tetragonal Hf2ZrRh (P4/mmm) by PET-OMAD-S (machine-learned potential) -> elastic constant C44 64.26 GPa, ν_VRH 0.327, polycrystalline longitudinal elastic wave velocity v_l 3.895 km s⁻¹, polycrystalline transverse sound velocity 1.976 km s⁻¹, θ_D^el 246.3 K
MgNbGa2 (P4/mmm) by SOGGA -> elastic constant C13 91.22 GPa, elastic constant C33 184.7 GPa, elastic constant C44 81.58 GPa, ν_VRH 0.274, polycrystalline longitudinal elastic wave velocity v_l 5.421 km s⁻¹, polycrystalline transverse sound velocity 3.026 km s⁻¹
GaAl2P2As (P3m1), +2.25% biaxial strain in the (0001) plane by r2SCAN -> lattice parameter a 4.002 Å, cell length c 9.484 Å, crystal density 3.289 g/cm^3, mean distance to the closest neighbouring atom 2.393 Å, shortest center-to-vertex distance in the As coordination polyhedron 2.451 Å, longest As bond length in the first coordination shell 2.456 Å
orthorhombic Ca4Ag3AuP4 (Imm2) by SevenNet-l3i5 (machine-learned potential) -> ΔH_f -0.79 eV/atom
monoclinic Cs2SrPb2Se4 (C2/m), biaxial ε_∥ = -0.5%, (001) plane by PBEsol -> wavenumber of the lowest-lying optical phonon at the Brillouin zone centre (negative if imaginary) 27.79 cm⁻¹
cubic CsAu (Fm-3m) by vdW-DF-cx -> volume 43.9 A^3/atom [experiment: CsAu (Pm-3m): volume 38.71 Å³/atom (diffraction)]
tetragonal CaTiIr2 (P4/mmm) by PBEsol+DMFT -> largest paramagnetic-state d-shell local moment at long times 0.054 Bohr magnetons, maximum short-time (τ = 0) d-shell moment 1.532 Bohr magnetons, effective mass enhancement 1.029
Rb2GeAs2 (Ibam) by r2SCAN -> calculated bandgap energy 1.18 eV
tetragonal CaAuGaAl2 (I4mm) by HSE06 -> ΔH_f -0.58 eV/atom
rhombohedral ordered SnS1.5Se0.25Te0.25 (R3m) by PET-OMat-S (machine-learned potential) -> Hill shear modulus 23.02 GPa, Young's modulus (Voigt–Reuss–Hill average) 56.75 GPa, elastic constant C11 67.53 GPa, elastic constant C12 17.19 GPa, elastic constant C13 17.53 GPa, elastic constant C33 80.03 GPa
tetragonal AlPS4 (I-4), biaxial ε_∥ = +0.5%, (001) plane by OFR2 -> strain energy 0.021 meV atom⁻¹, average of the two in-plane principal stresses (tension taken as positive) 0.108 GPa
orthorhombic Ba2Ir2RhAuB4 (C222) by HSE06 -> volume 17.7 A^3/atom
tetragonal Mg2TiGa (P4/mmm) by r2SCAN -> DOS within ~0.2 eV of E_F 0.546 states/eV per atom, ⟨v_F⟩ 3.771 10⁵ m/s, orientationally averaged unscreened plasma frequency 3.830 eV, ħω_p,ab 3.987 eV, Drude plasma frequency for light polarized along c 3.495 eV, direction-averaged ρλ 16.21 10⁻¹⁶ Ω m²
tetragonal PdFeOTe (P4/nmm) by PBEsol -> net magnetization 0.77 μB per atom
Rh2Ga2Ge (P-3m1) by MACE-MPA-0 (machine-learned potential) -> B_0 142 GPa
PbCd4Se5 (I-4) by HSE06 -> wavenumber of the lowest-lying optical phonon at the Brillouin zone centre (negative if imaginary) 43.81 cm⁻¹